Calculated properties

WMoSe₃Te in #156 by PBE+D3(BJ) => calculated band gap 0.64 eV
GeTe, sheet by DFT-HSE06 => calculated band gap 1.16 eV
Nb₃WO₈ in #12, +1.5% uniaxial strain along [010], other dimensions held by DFT-PBEsol => calculated band gap 0.00 eV
Ni₂CuAl₂ in #156 by DFT-PBEsol => calculated band gap 0.00 eV
PdNi₃Ge₂Si₂ in #6, -1.5% biaxial strain in the (001) plane by PW91 => calculated band gap 0.00 eV
LaYNb2O8 in C2 by PBE0@PBE => calculated band gap 6.26 eV
Be₃CdO₄ in #6, +3% biaxial strain in the (001) plane, other dimensions held by HSE06@PBE (remark: doubtful: the step to a band edge, which was taken from another method's bands, may not hold here) => calculated band gap 3.27 eV
In₃GaN₄ in #156 by PBEsol+D3(BJ) => calculated band gap 0.00 eV
θ-Al₂O₃ in #12 by optB88-vdW => calculated band gap 4.70 eV; vs observed: band gap = 7.4 eV (θ)
LiAg₃ in #194, +3% biaxial strain in the (0001) plane, other dimensions held by MS2 => calculated band gap 0.00 eV
CsRbPb₂I₆ in #123, at 6 GPa by DFT-HSE06 => calculated band gap 1.08 eV
FeSi-type RuSi in P213, +1.5% uniaxial strain along [111] by WC => calculated band gap 0.20 eV; vs observed: unstrained RuSi (P213): band gap = 0.31 eV (activated resistivity)